Computed values

Q: What does HSE12 give for ZnGaAlSeTe3 (P1)?
A: The transverse acoustic velocity vT in polycrystalline form is 2.109 km/s and the Debye temperature from elastic constants is 225.9 K.

Q: What does OFR2 give for Ag2CuZn (P4mm)?
A: The E_form is -0.01 eV per atom.

Q: What does DFT-HSE06 give for ZrTaCN (P63mc)?
A: The electronic density of states near the Fermi level (within about 0.2 eV) is 0.214 states/eV per atom.

Q: What does B3PW91 give for TlY2CsSe4 (P-6m2)?
A: The theoretical Eg is 2.80 eV.

Task: estimate the r2SCAN+rVV10 result for HfSeTe (C2/m).
Answer: softest optical mode frequency at q = 0 (negative if unstable) 57.09 cm^-1

Task: estimate the DFT-r2SCAN result for SnPd2Rh (P4/mmm) (constrained to the RhNi2Sn lattice).
Answer: electronic density of states near the Fermi level (within about 0.2 eV) 0.769 states/eV per atom and Fermi velocity averaged over the Fermi surface 3.547 10⁵ m/s

Q: What does SG4 give for SbNbO4 (Cmc21)?
A: The volume per atom is 13.7 A^3/atom.
Experiment gives SbNbO4 (Pna21) a volume of 13.47 Å³/atom (diffraction).

Q: What does DFT-PBEsol give for Sc4LaBi3O12 (P1)?
A: The density ρ is 7.033 g/cm3, the average distance from each atom to its closest neighbor is 2.104 Å, the unit-cell edge length a is 5.702 Å, the unit-cell parameter b is 5.705 Å, the unit-cell parameter c is 9.995 Å and the average distance from Bi to its 4 nearest neighbors is 2.287 Å.

Task: estimate the r2SCAN+rVV10 result for KRbIn2As2O (Cm) (+0.75% shear strain between [010] and [100]).
Answer: strain energy per atom 0.097 meV atom⁻¹ and shearing stress (τ) 0.159 GPa

Task: estimate the rVV10 result for Bi3SbS4Br4 (P1) (under biaxial strain of +1.2% in the (100) plane).
Answer: volume per atom 28.8 A^3/atom

Task: estimate the HISS result for Ga2Se3 (I41md).
Answer: theoretical Eg 3.25 eV
In the lab, Ga2Se3 (β, Cc) shows a band gap of 1.96 eV (300 K, indirect, electroabsorption).

Task: estimate the DFT (LDA) result for ZnPtNiMg (F-43m) (constrained to the MgIrPtZn lattice).
Answer: magnetization M 0.00 Bohr magnetons per atom

Task: estimate the DFT-r2SCAN result for Al5P4As (R3m).
Answer: hole effective mass (harmonic mean over directions) 0.390 m₀

Task: estimate the DD-RSH-CAM result for Zn3Mg3GeO8 (C2/m).
Answer: theoretical Eg 5.94 eV

Q: What does rVV10 give for gold(II) fluoride (AuF2) (Cmce) (-2% axial strain in the [001] direction)?
A: The theoretical Eg is 0.00 eV.

Q: What does MACE-MPA-0 (machine-learned potential) give for PbHf4Ge (I422) (remark: without LO-TO splitting)?
A: The ω_max(Γ) is 197 cm^-1.

Task: estimate the DFT-r2SCAN result for BaCaZnCd (F-43m) (on the lattice of BaCaZnIn).
Answer: electronic density of states near the Fermi level (within about 0.2 eV) 0.801 states/eV per atom, Fermi velocity averaged over the Fermi surface 4.311 10⁵ m/s, ħω_p (directional average) 3.866 eV and directionally averaged resistivity–mean free path product 17.29 10⁻¹⁶ Ω m²

Task: estimate the r2SCAN+D3(BJ) result for Hg6SeS5 (P1).
Answer: maximum phonon frequency at Γ (simulation cell) 348.4 cm^-1 and enthalpy of mixing ΔH_mix from the P3221 end members HgSe and HgS 2.964 meV atom⁻¹

Task: estimate the rev-vdW-DF2 result for AlSiTe (R-3m) (remark: doubtful: two programs disagree under rev-vdW-DF2).
Answer: κL,c(300 K) 2.288 W m-1 K-1

Task: estimate the HSE06+BSE result for TlRb2NaCl6 (R-3).
Answer: EB of the lowest-lying direct exciton 1.322 eV and E_opt (first bright exciton) 2.330 eV

Task: estimate the AM05 result for W2InGaO8 (Imm2) (at 4.5 GPa).
Answer: electronic density of states near the Fermi level (within about 0.4 eV) 0.440 states/eV per atom

Task: estimate the r2SCAN+SOC result for In3Ga3PAs5 (Pmm2).
Answer: electron band mass 0.03 m₀

Q: What does evGW0@r2SCAN give for GaSeH (P1)?
A: The theoretical Eg (direct) is 3.119 eV.

Task: estimate the DFT-PBEsol result for Al2Sc6CO (Fm-3m).
Answer: E_form -1.12 eV per atom